{"compound": "cubic perovskite CsMnCl₃", "system": "-1.5% equibiaxial strain in (001)", "method": "HLE17", "net magnetization [μB per atom]": 0.00}
{"compound": "MnCu₄Al₅", "space_group": "P4/mmm", "system": "-0.75% equibiaxial strain in (100)", "method": "PBEsol", "net magnetization [μB per atom]": 0.10}
{"compound": "Mn₂CoPd", "space_group": "P4/mmm", "method": "r2SCAN", "net magnetization [μB per atom]": 2.33}
{"compound": "PuSe2", "space_group": "P4/nmm", "system": "+1.5% biaxial strain in the (001) plane, other dimensions held", "method": "TASK", "net magnetization [μB per atom]": 1.65}
{"compound": "Ba₂MnZn₂As₂O₂", "space_group": "I4/mmm", "system": "↑↓↑↓ spin stacking of (001) planes", "method": "WC", "net magnetization [μB per atom]": 0.00}
{"compound": "HfPdCoGa", "space_group": "F-43m", "method": "WC", "net magnetization [μB per atom]": 0.12}
{"compound": "UMn₂Ge₂", "space_group": "I4/mmm", "system": "+1.2% equibiaxial strain in (001)", "method": "HISS", "net magnetization [μB per atom]": 2.26, "measured": "unstrained UMn2Ge2 (I4/mmm): saturation moment per atom = 1.23 μB (single crystal, pulsed-field magnetisation along the easy c axis)"}
{"compound": "NiGaF₆", "space_group": "R-3", "system": "↑↓↑↓ spin stacking of (0001) planes", "method": "PBEsol", "net magnetization [μB per atom]": 0.00}
{"compound": "Rb₂LiCrI₆", "space_group": "P-3m1", "method": "AM05+U+SOC", "net magnetization [μB per atom]": 0.30}
{"compound": "Ti₅VAlC₃", "space_group": "R3m", "system": "[0001] axis strained by +1%, remaining dimensions unchanged", "method": "r2SCAN", "net magnetization [μB per atom]": 0.10}
{"compound": "Np₂Rh₂Sn", "space_group": "P4/mbm", "system": "[001] axis strained by +3%, remaining dimensions unchanged", "method": "TASK", "net magnetization [μB per atom]": 1.51}
{"compound": "KCrS2O8", "space_group": "P-3", "method": "r2SCAN", "net magnetization [μB per atom]": 0.25, "measured": "saturation moment per atom = 0.25 μB (powder, 1.8 K, magnetisation against field)"}